First-principles data

τ-AlMn [P4/mmm]
functional: DFT-PBE
V/N: 13 Å³/atom

Sn₃TiS₈ [R3̄m, No. 166]
functional: DFT-HSE06
calculated E_gap: 1.3 eV

ZnCa₃O₄ [Imm2, No. 44]
functional: DFT-PBE
calculated E_gap: 2.1 eV

famatinite (Cu₃SbS₄), +3% biaxial strain parallel to (100)
functional: PET-OMat-S (machine-learned potential)
V/N: 20 Å³/atom
experiment: unstrained Cu3SbS4 (I-42m): volume 19.55 Å³/atom (diffraction)

PbSi₇C₈ [P3m1, No. 156]
functional: SevenNet-0 (machine-learned potential)
K0: 176 GPa

ordered Al₀.₅Ga₀.₅N [P3m1, No. 156], ε_[11̄00] = -1.5%, uniaxial
functional: TASK
calculated minimum vertical band gap: 3.974 eV

Al₂Nb₃Ti₃C₄ [P3m1, No. 156]
functional: PET-MAD-S 1.6 (machine-learned potential)
E_form: -0.8 eV per atom

CuGaCd [Pmmm], -1.5% biaxial strain in the (001) plane
functional: WC
calculated E_gap: 0.0 eV

Mo₃NbS₇Se [P3m1, No. 156], biaxially strained by +1% in the (0001) plane, cell otherwise fixed
functional: PBE+D3(BJ)
⟨dNN⟩: 2.434 Å
shortest center-to-vertex distance in the Nb coordination polyhedron: 2.450 Å
longest center-to-vertex distance in the Nb coordination polyhedron: 2.451 Å

Mn₂AlAgO₆ [P4/mmm, No. 123]
functional: MACE-MPA-0 (machine-learned potential)
lowest q = 0 optical phonon frequency ν_opt (minus sign if imaginary): -341.3 cm-1

NbTiSr₂O₆ [P4/mmm, No. 123], -0.8% biaxial strain parallel to (110)
functional: DFT-PBEsol
ε⊥ (normal to the (110) plane): 0.455 %

tetragonal WMgSr₂O₆, external pressure of 5 GPa
functional: DFT-PBE
remark: doubtful
electron effective mass: 1.20 m0

ZnCdSeTe [Pmm2, No. 25]
functional: PBE+D3(BJ)
K0: 28 GPa

ordered Sn₀.₁Si₀.₉ [R3m, No. 160]
functional: PET-MAD-S 1.6 (machine-learned potential)
θD from the mean sound velocity: 489.6 K

Sn₂CuCo [P6̄m2, No. 187]
functional: DFT-PBEsol
density of states N(E) averaged over approximately EF ± 0.2 eV: 0.775 states/eV per atom

In3GaN4 [Amm2]
functional: PET-OMat-S (machine-learned potential)
V/N: 15 Å³/atom

CaF2-type NiSi₂
functional: RPBE
E_form: -0.3 eV per atom
experiment: formation enthalpy -92.9 kJ/mol, or -0.321 eV/atom (298 K)

Si₂N₂O [Cmc2₁, No. 36], ε_[100] = -2%, uniaxial
functional: PET-MAD-S 1.6+D3(BJ) (machine-learned potential)
V/N: 12 Å³/atom
experiment: unstrained Si2N2O (Cmc21): volume 11.70 Å³/atom (diffraction)

Cd₂RhV [Fm3̄m, No. 225]
functional: DFT-PBE
remark: doubtful
density of states N(E) averaged over approximately EF ± 0.2 eV: 1.410 states/eV per atom
average band velocity magnitude at EF: 1.247 10⁵ m/s
elastic constant C11: 125.2 GPa
elastic constant C12: 128.2 GPa
elastic constant C44: 99.29 GPa

AlFe₂B₂ MAB phase
functional: DFT-PBE
E_form: -0.4 eV per atom

Al₂LuYO₆ [I4̄2m, No. 121]
functional: DFT-PBEsol
remark: doubtful
hole conductivity effective mass (directional harmonic mean): 1.006 m0

VTiZrN₃ [P3m1, No. 156], ε_[11̄00] = -1.6%, uniaxial
functional: DFT-PBE
density of states N(E) averaged over approximately EF ± 0.2 eV: 0.511 states/eV per atom

PtHfSe₄ [P2/m, No. 10], +1% biaxial strain parallel to (100)
functional: PBE+D3(BJ)
longest center-to-vertex distance in the Se coordination polyhedron: 2.677 Å
ε⊥ (normal to the (100) plane): -0.929 %

MnCoNi6 [P4/mmm]
functional: DFT-PBE
elastic constant C13: 147.8 GPa
elastic constant C33: 271.4 GPa
elastic constant C44: 131.1 GPa
maximum spin magnetic moment on a single atom: 3.297 μB